Simulation summary

formula	space group	theory	cell volume per atom [Å³ per atom]	expt.
Ba(BF4)2	P-4n2	r²SCAN	17.9	Ba(BF4)2 (C2/m): volume 12.61 Å³/atom (200 K, diffraction)
ZrTa2C2	R-3m	r²SCAN	13.5	-
hexagonal Ta2Mn3Ge	P63/mmc	r²SCAN	13.9	-
hexagonal Hf5Zr4	P63/mcm	r²SCAN	22.5	-